| formula | symmetry | case | theory | remark | result | experiment |
|---|---|---|---|---|---|---|
| AuAgCu | I4mm | - | DFT-HSE06 | - | atomic volume 15.8 Å3/atom | - |
| RbPbSbCl6 | P312 | at 1 GPa | DFT-r2SCAN | without LO-TO splitting | ω_max(Γ) 250 cm^-1 | - |
| Sc4La | #139 | -1.2% [001] uniaxial strain | SevenNet-l3i5 (machine-learned potential) | - | atomic volume 26.5 Å3/atom | - |
| NiAs-type cobalt monosulfide | - | - | PET-OMat-S (machine-learned potential) | - | atomic volume 12.5 Å3/atom | volume = 12.66 Å³/atom (diffraction) |
| RhCo3As4 | #6 | - | r2SCAN+rVV10 | - | atomic volume 13.6 Å3/atom | - |
| ordered Mg0.5Zn0.5O | #115 | under 3 GPa pressure | DFT-r2SCAN | - | calculated smallest valence-to-conduction band gap at the same k-point 2.576 eV | Mg0.5Zn0.5O (alloy, P63mc): band gap = 4.5 eV (film) |
| ordered NaBeAs0.5P0.5 | #74 | - | DFT-r2SCAN | - | reciprocal of the direction-averaged inverse hole effective mass 0.349 m_e; highest Γ-point phonon frequency of the simulation cell 576.7 cm^-1; mixing energy relative to NaBeP and NaBeAs in the P4/nmm structure 0.999 meV per atom | - |
| Ge6S3Se2Te | #12 | - | PET-MAD-S 1.6 (machine-learned potential) | - | atomic volume 22.9 Å3/atom | - |
| In2GeTe | #122 | - | GW (G0W0 from HSE06) | - | calculated E_gap 0.56 eV | - |
| AuNbTiHf | #99 | - | vdW-DF3-opt1 | - | atomic volume 17.8 Å3/atom | - |
| Na3MoO3F3 | R3 | - | DFT-PBEsol | without LO-TO splitting | ω_max(Γ) 900 cm^-1 | - |
| InSc2Y2N5 | #160 | - | DFT-PBEsol | - | enthalpy of formation -1.49 eV/atom | - |
| ordered Al1.5In0.5S2Se | #8 | - | DFT-HSE06 | - | calculated E_gap 3.23 eV | - |
| InRbSe | #63 | +2% [010] uniaxial strain | vdW-DF2 | - | min. optical phonon freq. at Γ (imag. as negative) 24.57 cm^-1 | - |
| TiNb2SiC4 | #156 | +0.8% [11-20] uniaxial strain | MS1 | - | average DOS within approximately ±0.2 eV of the Fermi level 0.448 states/eV per atom; elastic strain energy 0.394 meV per atom; σ (uniaxial, tension positive) 1.421 GPa | - |
| Zr3S2Se4 | #146 | -2% [0001] uniaxial strain | r2SCAN+D3(BJ) | - | lattice constant a 6.497 angstrom; cell length c 17.89 angstrom; D_calc 4.980 g/cm³; mean nearest-neighbour (NN) spacing 2.615 angstrom; distance from selenium to the closest atom in its first coordination shell 2.684 angstrom; maximum distance from Se to its first-shell neighbors 2.695 angstrom | - |